Computed values

hexagonal CuRh in P$\bar{6}$m2, #187 by PET-OMat-S (machine-learned potential) => compression modulus 185 GPa
monoclinic ordered Ge$_{1.5}$Si$_{1.5}$N$_4$ in Pm, #6, [001] axis strained uniaxially by -0.5% by PBEsol+D3(BJ) => average electron effective mass 0.37 m_0
trigonal ordered MgS$_{0.5}$Se$_{0.5}$ in P3m1, #156, at 6 gigapascals by GGA-PBE => a 4.029 Å, c 6.419 Å, D$_{calc}$ 2.937 g/cm3, avg. NN distance r$_{NN}$ 2.420 Å, smallest first-neighbour distance of selenium 2.482 Å, distance from selenium to the furthest atom in its first coordination sphere 2.519 Å
KMnO4V in Pnma by r²SCAN => magnetic moment 0.00 Bohr magnetons per atom
TiGeO4 in F-43m, at 4.5 GPa by BLYP => volume per atom 22.8 Å³ per atom
galena (PbS) in Fm$\bar{3}$m, #225 by HSE => calculated band gap 0.88 eV [experimental value: band gap 0.4 eV (bulk)]
orthorhombic Au$_3$Co$_3$Sn$_2$ in Amm2, #38, uniaxial [100] strain of -3%, laterally clamped by MACE-MPA-0 (machine-learned potential) => E(ε) − E(0) 8.275 meV per atom, axial stress under uniaxial loading (tensile positive) -5.397 GPa
WC-type NNb by MACE-MPA-0 (machine-learned potential) => total energy with respect to the P63/mmc structure (form 1) -89.58 meV per atom
A7 Sb by GGA-PBEsol => volume per atom 29.8 Å³ per atom [experimental value: volume 29.99 Å³/atom (78 K, diffraction)]
tetragonal ordered ZrSn$_{0.5}$Ge$_{0.5}$O$_4$ in I$\bar{4}$2m, #121 by MACE-MPA-0 (machine-learned potential) => c$_{44}$ 40.86 GPa
4H-S$_2$Sn by PBE+D3(BJ) => average electron effective mass 0.36 m_0
Ti5CN4 in I4/m by GGA-PBEsol => formation energy from the elements -1.79 eV per atom
rhombohedral Ga$_2$Se$_2$Te in R$\bar{3}$m, #166 by rVV10 => formation energy from the elements -0.30 eV per atom
tetragonal ordered CsSnCl$_{1.5}$Br$_{1.5}$ in P4mm, #99, uniaxial [100] strain of +1.6%, laterally clamped by GGA-PBE => E(ε) − E(0) 1.159 meV per atom, axial stress under uniaxial loading (tensile positive) 0.658 GPa
orthorhombic AlN$_5$Sc$_3$Y in Imm2, #44, under biaxial strain of +1.2% in the (010) plane by r²SCAN => E(ε) − E(0) 4.202 meV per atom, average in-plane stress (σ$_{xx}$ + σ$_{yy}$)/2 (tensile > 0) 4.992 GPa
tetragonal NbO$_6$Sr$_2$Zr in P4/mmm, #123 by GGA-PBEsol => minimum optical phonon frequency ω$_{min}$ at the Γ point (imaginary modes negative) -33.81 1/cm
NTi, [001] axis strained uniaxially by +3% by GGA-PBE => volume per atom 9.8 Å³ per atom [experimental value: unstrained NTi (Fm-3m): volume 9.51 Å³/atom (diffraction)]
monoclinic ordered In$_{0.4}$Ga$_{0.6}$N in C2, #5, [010] axis strained uniaxially by -3% by GGA-PBEsol => calculated lowest direct band-gap energy E$_{dir}$ 0.582 eV [experimental value: In0.4Ga0.6N (alloy, P63mc): band gap 2.05 eV (film, optical transmission)]
trigonal Pt$_3$Se$_4$Te$_2$ in P3m1, #156 by LDA => volume per atom 20.5 Å³ per atom
monoclinic AsBi$_3$Ca$_2$Mg$_4$ in Cm, #8, [001] axis strained uniaxially by +1.2% by GGA-PBE => distance from arsenic to the furthest atom in its first coordination sphere 2.787 Å, average lateral strain -0.306 %
hexagonal WReS4 in #187, under 6 GPa pressure by rev-vdW-DF2 => volume per atom 16.2 Å³ per atom
hexagonal N$_3$SiTi$_4$ in P6$_3$/mmc, #194 by GGA-PBEsol => calculated band gap 0.00 eV
hexagonal ordered Si$_{0.5}$Sn$_{0.5}$ in P6$_3$mc, #186 by PW91 => shear sound speed (polycrystalline) 2.902 km/s, Debye temperature Θ$_D$ from the average sound velocity 314.1 K
cubic Ag$_3$Zn in Pm$\bar{3}$m, #221 by GGA-PBEsol (remark: without LO-TO splitting) => highest phonon wavenumber at q = 0 (without LO–TO splitting) 179 1/cm